DFT results

palladium | LAK | volume 16.3 A^3/atom; vs expt.: volume = 14.75 Å³/atom (diffraction)
WCaO3 in Pm-3m, No. 221, at a pressure of 4 GPa | PET-OMat-S (machine-learned potential) | volume 13.2 A^3/atom
Al8Cu2Ni5Ir in Cmmm, No. 65, under biaxial strain of +2% in the (001) plane | DFT-PBEsol | volume 12.6 A^3/atom
Ga3PAs2 in P3m1, No. 156, P3m1 atomic arrangement with 33% mixed pairs | GFN1-xTB (tight binding) | volume 23.4 A^3/atom
hcp aluminum, under biaxial strain of -1% in the (0001) plane | rVV10 | volume 16.4 A^3/atom; vs expt.: unstrained Al (Fm-3m): volume = 16.41 Å³/atom (diffraction)
zinc-blende GaN in F-43m, +3% uniaxial strain along [111] | r2SCAN+D3(BJ) | volume 11.8 A^3/atom; vs expt.: unstrained GaN (P63mc): volume = 11.52 Å³/atom (diffraction)
FeGe2 in Fmmm, +1% biaxial strain in the (110) plane | CHGNet 0.3.0 (machine-learned potential) | volume 14.5 A^3/atom
Co8Nb2TaTi in R3m, No. 160 | DFT-PBEsol | volume 12.1 A^3/atom
zinc germanium nitride in P-6m2, No. 187 | PBE+D3(BJ) | volume 12.9 A^3/atom; vs expt.: ZnGeN2 (Pna21): volume = 11.40 Å³/atom (diffraction)
ZrSi2O6 in C222, No. 21, under biaxial strain of +1.5% in the (001) plane | DFT-PBE | volume 17.6 A^3/atom
3R-cuprous aluminate, under biaxial strain of +0.8% in the (0001) plane | DFT-r2SCAN | volume 10.0 A^3/atom; vs expt.: unstrained CuAlO2 (R-3m): volume = 10.04 Å³/atom (diffraction)
CoPtGeSi in P21/m, No. 11 | MACE-MPA-0 (machine-learned potential) | volume 14.2 A^3/atom
InSc2Y3N6 in P2/m, No. 10, -1.5% [100] uniaxial strain | DFT-PBE | volume 13.4 A^3/atom
SnZrTi2O8 in I-4, No. 82, -1.2% [001] uniaxial strain | PET-OMAD-S+D3(BJ) (machine-learned potential) | volume 10.3 A^3/atom
TiZrBa2O6 in P4mm, No. 99 | DFT-PBEsol | volume 13.7 A^3/atom
MnCdSe2 in R-3m, No. 166, +1.5% [0001] uniaxial strain | MACE-MPA-0 (machine-learned potential) | volume 22.3 A^3/atom